First-principles data

When Ir₃Fe₃Pd [No. 63] is calculated with r²SCAN, the volume per atom is 13.6 Å^3/atom. When Zr₂Ta₂NbFe [No. 12] is calculated with PBEsol, the volume per atom is 18.1 Å^3/atom. When CdZnSSe [No. 160] is calculated with r²SCAN, the volume per atom is 24.0 Å^3/atom. When SrPd₂Si₂ [No. 129] is calculated with HSE06, the volume per atom is 18.5 Å^3/atom. When Mn₇S₂Te₅ [No. 160] is calculated with PBEsol, the volume per atom is 26.8 Å^3/atom. When Cu2MnSnS4 [Fmm2] is calculated with SevenNet-0+D3(BJ) (machine-learned potential), the volume per atom is 19.7 Å^3/atom. When Hf₄TiS₅Se₅ [No. 156] (+1% biaxial strain parallel to (0001)) is calculated with PET-MAD-S 1.6+D3(BJ) (machine-learned potential), the volume per atom is 23.4 Å^3/atom. When Y₅Ge₂O₁₂ [No. 12] (-1.2% uniaxial deformation along [100]) is calculated with MACE-MPA-0 (machine-learned potential), the volume per atom is 13.2 Å^3/atom. When CO2-III [Cmce] (+2.25% biaxial strain in the (010) plane) is calculated with PBEsol+D3, the volume per atom is 13.4 Å^3/atom. Experiment gives unstrained CO2 (Pa-3) a volume of 14.82 Å³/atom (150 K, diffraction). We ran r2SCAN+D3(BJ) on ordered GaTe₀.₅S₀.₅ [No. 156] (P3m1 ordered phase, 33% dissimilar pairs) and found that its volume per atom is 25.9 Å^3/atom. When SrIr₂P₂ [No. 139] is calculated with HSE06, the volume per atom is 18.4 Å^3/atom. We ran PBEsol on Ba₂GaO₃Br [No. 129] (under 6 GPa pressure) and found that its volume per atom is 16.8 Å^3/atom. When Sr₂Ni₃ZnGe₄ [No. 115] is calculated with PBEsol, the volume per atom is 17.3 Å^3/atom. When RbNiO₆I [No. 149] (under 1.5 GPa pressure) is calculated with HSE06, the volume per atom is 14.8 Å^3/atom. We ran PBEsol on FeNi₉Cu₂ [No. 123] (+1.2% uniaxial deformation along [001]) and found that its volume per atom is 10.6 Å^3/atom. When UCo₄In [No. 216] is calculated with r²SCAN (remark: doubtful), the volume per atom is 14.5 Å^3/atom. When Si3C2Sn [P3m1] (+0.75% biaxial strain in the (0001) plane) is calculated with MACE-MPA-0 (machine-learned potential), the volume per atom is 15.8 Å^3/atom. When PbZnSSe [No. 160] (under 2 GPa pressure) is calculated with rev-vdW-DF2, the volume per atom is 26.4 Å^3/atom. We ran r²SCAN on SrAuAs [No. 187] (+1.2% biaxial strain parallel to (0001)) and found that its volume per atom is 25.4 Å^3/atom. We ran SevenNet-0 (machine-learned potential) on Ge₆Se₅Te [No. 12] (under 2 GPa pressure) and found that its volume per atom is 23.5 Å^3/atom. When UCo₄Pb [No. 216] is calculated with PET-OMat-S (machine-learned potential), the volume per atom is 14.4 Å^3/atom. We ran r²SCAN on ordered Si₂.₅Ge₁.₅C [No. 8] (under 12 GPa pressure) and found that its volume per atom is 15.1 Å^3/atom. When C4H12Br4FeAs [F-43m] is calculated with PET-OMat-S+D3(BJ) (machine-learned potential), the volume per atom is 14.7 Å^3/atom. When CrPd3 [I4/mmm] (-0.8% biaxial strain in the (001) plane) is calculated with r²SCAN (remark: doubtful), the volume per atom is 14.8 Å^3/atom.